Simulation summary

[r²SCAN] BaInSi₂Y₃ (I4mm, no. 107): cell volume per atom = 30.7 A^3/atom
[r²SCAN] B₄TiV (P6/mmm, no. 191): modulus of elasticity in shear = 262 GPa, Young's modulus E = 598 GPa
[r²SCAN] GeMn₂Rh (I4̄m2, no. 119): cell volume per atom = 13.9 A^3/atom
[r2SCAN+rVV10] WRh3As5 (Pm): computed band gap Eg = 0.00 eV
[HSE] Sn4SeS3 (R3): computed band gap Eg = 1.29 eV [experimental value: SnS0.75Se0.25 (alloy, orthorhombic, Pnma): smallest direct gap = 1.2 eV (film, UV-Vis transmission)]
[HSE] F₃Mn (C2/c, no. 15): maximum local magnetic moment = 3.27 μB, saturation magnetic polarisation Js = 0.85 T, min(E_non-FM) − EFM = 0.0 meV per magnetic atom [experimental value: ordered moment = 4 μB (monoclinic, for Mn, 4.2 K)]
[r²SCAN] ordered Hf₀.₅Zr₀.₅Co₂Si (P2₁/m, no. 11), no spin: mass density = 8.83 g/cm³, cohesive energy = 5.56 eV/atom, density of states at the Fermi energy = 0.842 per eV per atom
[r²SCAN] VMo4N6 (P6322): net spin moment = 0.00 μB/atom